r2SCAN+D3 predicts that tetragonal ordered Cs₀.₅Rb₀.₅AuCl₃ (space group #119) has an average volume per atom of 28.9 Å³ per atom.

r2SCAN+rVV10 gives monoclinic Mg₂CdSb₂ (space group #8) an E_form of -0.31 eV per atom.

DFT (PBE) predicts that rhombohedral Li₂Rh₂Be₁₅ (space group #166) has a density ρ of 3.16 g/cm3, an energy above the convex hull of competing phases of 175 meV per atom, a cohesive energy (E_coh) of 3.79 eV per atom and a N(EF) of 0.26 per eV per atom.

DFT (r2SCAN) predicts that Os3Ir2Cu3 (space group R3m) has a calculated band-gap energy of 0.00 eV.

DFT (r2SCAN) predicts that tetragonal Co₄S₅ (space group #82) has an E_form of -0.35 eV per atom.

r2SCAN+rVV10 gives cubic BaS (barium sulfide) (space group #216) an average volume per atom of 42.9 Å³ per atom. In experiments on BaS (Fm-3m), the volume is 32.58 Å³/atom (diffraction).

DFT (PBE) gives marcasite osmium dinitride a shear elastic modulus of 225.7 GPa and a modulus of elasticity of 560 GPa.

DFT (r2SCAN) predicts that LaNi3Rh2 (space group P6/mmm) has an average volume per atom of 15.4 Å³ per atom.

r2SCAN+U gives monoclinic MgFeF₆ (space group #15) an average volume per atom of 11.4 Å³ per atom.

hybrid DFT (HSE06) predicts that orthorhombic RbLu₂F₇ (space group #65) has a calculated band-gap energy of 8.75 eV.

r2SCAN fit to orders, Monte Carlo gives monoclinic RbCr₅Te₂Se₆ (space group #12) a TC from Jij fitted to energies of spin configurations of 196 K.

DFT (r2SCAN) gives Na2MgFeH6 (space group P-3m1) a density ρ of 1.95 g/cm3, an energy above the convex hull of competing phases of 3 meV per atom and a cohesive energy (E_coh) of 2.52 eV per atom.

DFT (r2SCAN) predicts that monoclinic lithium manganese(III) oxide has a density ρ of 4.26 g/cm3, an energy above the convex hull of competing phases of 8 meV per atom and a cohesive energy (E_coh) of 4.81 eV per atom. In experiments on LiMnO2 (orthorhombic, Pmmn), the density is 4.2 g/cm³.

DFT (r2SCAN) predicts that Mg2MnH7 (space group Pmmn) has a density ρ of 2.54 g/cm3, an energy above the convex hull of competing phases of 7 meV per atom and a cohesive energy (E_coh) of 2.51 eV per atom.

DFT (r2SCAN) predicts that Co3PdN (space group Pm-3m) has a calculated band-gap energy of 0.00 eV.

HSEsol predicts that LiBaInSb2 (space group I-4m2) has a calculated band-gap energy of 0.35 eV.